Computed values

Task: estimate the r²SCAN result for KRe4As2 in Cmmm, no. 65.
Answer: average volume per atom 20.2 Å³ per atom

Q: What does r²SCAN give for FePdPt in P4/mmm, no. 123?
A: The maximum local magnetic moment is 3.55 Bohr magnetons, the volume magnetization μ_0M is 1.09 T, the absolute spin polarisation at the Fermi level is 34 % and the min(E_non-FM) − E_FM is 18 meV per magnetic atom.

Task: estimate the r2SCAN+rVV10 result for Tl2YBiSe4 in C2/c, no. 15.
Answer: magnetic moment 0.00 μB per atom

Task: estimate the r²SCAN result for Mg2ZnNi3O6 in Pmmm, no. 47.
Answer: formation energy per atom -1.84 eV per atom

Task: estimate the r2SCAN+rVV10 result for Na2PdI4 in P2_1/m, no. 11 (spin-unpolarized).
Answer: crystallographic density D_x 4.31 g/cm³ and cohesive energy 2.65 eV per atom

Q: What does the Hubbard-I limit (on PBEsol, with multiplets scaled to measurement) give for europium borate in R3m, no. 160?
A: The charge transfer energy Δ_CT from the occupied bands to the 4f shell is 2.8 eV and the rare-earth valence (Hubbard-I) is 3.

Task: estimate the PET-MAD, harmonic (on a structure that the potential relaxed and DFT didn't) result for CsAg3S2 in R-3m, no. 166.
Answer: lowest Γ-point optical phonon frequency from a machine-learned potential (negative if imaginary) 35 1/cm, highest Γ-point phonon frequency without LO-TO splitting (machine-learning potential) 327 1/cm, MLIP-predicted frequency of the softest cell-doubling mode (negative for an unstable mode) -26 1/cm, MLIP minimum phonon frequency ω_min (negative if imaginary, otherwise 0) -26 1/cm and MLIP maximum phonon frequency 329 1/cm

Q: What does r2SCAN+U give for NaFe2O3 in P2_1, no. 4 (remark: the magnetic order is undecided)?
A: The maximum local magnetic moment is 3.90 Bohr magnetons, the volume magnetization μ_0M is 0.18 T and the min(E_non-FM) − E_FM is -50.2 meV per magnetic atom.

Q: What does r²SCAN give for La2CoNiI in P-6m2, no. 187?
A: The crystallographic density D_x is 6.67 g/cm³, the energy relative to the most stable decomposition products is 25 meV atom⁻¹, the cohesive energy is 4.37 eV per atom and the DOS at E_F is 0.73 per eV per atom.

Q: What does r²SCAN give for MgPt4Hg2Zn in P4/mmm, no. 123?
A: The crystallographic density D_x is 16.34 g/cm³, the cohesive energy is 3.76 eV per atom and the DOS at E_F is 0.253 per eV per atom.

Q: What does r2SCAN+U+rVV10 give for VMoCl6 in R-3, no. 148?
A: The crystallographic density D_x is 3.44 g/cm³ and the energy relative to the most stable decomposition products is 66 meV atom⁻¹.

Q: What does PBE give for CsCl-type rhodium aluminide?
A: The shear modulus is 102 GPa and the Young's modulus is 261 GPa.